First-principles data

Task: estimate the GGA-PBEsol result for AlScGaInO$_6$ in R3.
Answer: average volume per atom 10.6 Å³/atom

Q: What does GGA-PBE give for In substituting for Cd in zinc-blende CdSe in F-43m (1 in 16)?
A: The calculated energy gap between occupied and unoccupied states is 0.000 eV.

Q: What does GGA-PBEsol give for the Zr$_2$SiGe (100) surface in Pmn2$_1$ (7.6 Å film)?
A: The surface energy is 1.89 J m⁻².

Q: What does PBE+D3(BJ) give for a sheet of MnBiSbTe4 in R3m (1 layer)?
A: The VBM depth below vacuum is 4.46 eV.

Q: What does rev-vdW-DF2 give for a neutral selenium-site vacancy (site 1 of 2) in Mo2 S1 Se1 Te2 in P3m1 (relative to the pure elements, supercell of 36 atoms)?
A: The ΔE$_f$ is 3.26 eV.

Task: estimate the rev-vdW-DF2 result for a neutral Mo vacancy in WMoTe4 in P-6m2 (under -1.5% of biaxial strain in the (0001) plane, 24-atom cell).
Answer: mean outward relaxation of the nearest neighbours around the defect -0.079 Å and maximum change in position of a host atom 0.092 Å

Q: What does PBE+D3(BJ) give for a two-dimensional structure of NbSSe in R3m (4 layers)?
A: The nearest-neighbor distance averaged over all atoms is 2.506 Å, the thickness d from the bottommost to the topmost atom is 21.41 Å and the mean interlayer distance is 6.054 Å.

Q: What does HSE06 give for a (111) film of CaF2 (about 9 Å thick, with Br for the outermost F)?
A: The calculated energy band gap is 5.43 eV.

Q: What does rVV10 give for InCl (indium monochloride) in Cmcm?
A: The a-axis length is 4.299 Å, the b is 12.25 Å and the cell parameter along the c axis is 4.502 Å.

Q: What does GGA-PBE give for the CsCl-type AlPd (110) surface (12.9 Å film)?
A: The density of states within about 0.2 eV of the Fermi energy is 0.346 states/eV per atom.

Task: estimate the r²SCAN result for a $\mathrm{Cu_{Mg}}$ center (site 1 of 2) in Zn$_2$MgO$_3$ in P3m1 (1 in 6).
Answer: total spin magnetic moment of the cell 1 μ_B and maximum site-projected spin moment 0.677 μ_B

Q: What does GGA-PBE give for Cu2SO5 in C2/m?
A: The average volume per atom is 12.7 Å³/atom.
When it is measured, the volume is 11.94 Å³/atom (diffraction).

Q: What does HSE06 give for a (100) thin film of SnO$_2$ (stannic oxide) (about 12 Å thick)?
A: The calculated energy band gap is 2.94 eV.

Task: estimate the GGA-PBE result for a sheet of Al2InGaSe4.
Answer: a-axis length 3.854 Å, b 6.684 Å and thickness d from the bottommost to the topmost atom 5.147 Å

Q: What does GGA-PBEsol give for a (100) thin film of In$_2$Sc$_3$N$_5$ (about 9 Å thick ({211} on the underlying cubic axes), with Y for the outermost Sc)?
A: The vacuum work function is 3.19 eV.

Q: What does GGA-PBEsol give for the W$_2$GeSi$_3$ (010) surface in Cmmm (11.9 Å film)?
A: The density of states within about 0.2 eV of the Fermi energy is 0.501 states/eV per atom.

Task: estimate the GGA-PBEsol result for the hcp aluminium (10$\bar{1}$0) surface (19.7 Å film).
Answer: vacuum work function 4.10 eV
As measured, Al (Fm-3m) has a work function of 4.08 eV (approximate, electrode metal).

Q: What does r²SCAN give for the CaGeSi (11$\bar{2}$0) surface in R3m (9.8 Å film)?
A: The surface energy is 1.02 J m⁻².

Task: estimate the vdW-DF-cx result for Ta$_2$S$_5$ in C2/m.
Answer: density of states within about 0.4 eV of the Fermi energy 0.306 states/eV per atom

Q: What does GGA-PBEsol give for Zn$_3$Hg$_3$Se$_5$Te in P3m1?
A: The bulk modulus B is 53 GPa.

Q: What does GGA-PBEsol give for Al$_4$CuRu in I422 (remark: without LO-TO splitting)?
A: The highest Γ-point phonon frequency is 367 cm^-1.

Q: What does GGA-PBEsol give for a $\mathrm{O_{F}}$ center in K$_2$PtF$_6$ (potassium hexafluoroplatinate) in P$\bar{3}$m1 (8.33% O) (remark: doubtful)?
A: The a-axis length is 5.724 Å, the cell parameter along the c axis is 4.547 Å, the average distance from the dopant atom to the nearest neighboring atom is 1.846 Å and the atomic volume change ΔΩ/Ω$_0$ is 0.679 %.

Q: What does GGA-PBE give for InYN$_2$ in I4$_1$/amd?
A: The E$_{form}$ is -0.70 eV per atom.

Q: What does GGA-PBE give for a neutral Li vacancy in Li2FeCl4 in Cmmm (28-atom cell, from the pure elements) (remark: doubtful: it includes the strain energy of another functional's geometry)?
A: The ΔE$_f$ is 2.05 eV.

Task: estimate the GGA-PBE result for the (110) surface of FeCu in P4/mmm (7.0 Å film).
Answer: surface energy 2.08 J m⁻²

Task: estimate the GGA-PBEsol result for CuCsCl$_2$Br in Cmcm.
Answer: average volume per atom 27.0 Å³/atom

Q: What does GGA-PBEsol give for AlGaO$_3$ in R$\bar{3}$?
A: The calculated energy band gap is 3.62 eV.
In the lab, AlGaO3 (alloy, R-3c) shows a band gap of 6.45 eV (film, XPS energy-loss onset).

Q: What does revPBE give for WGeSi in C2/m?
A: The calculated energy band gap is 0.00 eV.

Task: estimate the PET-OMat-S (machine-learned potential) result for PtPdSr in Imma.
Answer: average volume per atom 20.6 Å³/atom

Task: estimate the PET-MAD-S 1.6 (machine-learned potential) result for the Zr$_2$N$_2$O (001) surface in Pnma (12.6 Å film).
Answer: surface energy 2.23 J m⁻²

Task: estimate the HSE06@PBE result for the (001) surface of GeSiN2O in P21 (9.6 Å film).
Answer: VBM depth below vacuum 7.44 eV

Q: What does GGA-PBE give for a $\mathrm{Hf_{Ta}}$ center in WC-type tantalum mononitride (1 in 18) (remark: doubtful)?
A: The density of states within about 0.4 eV of the Fermi energy is 0.138 states/eV per atom.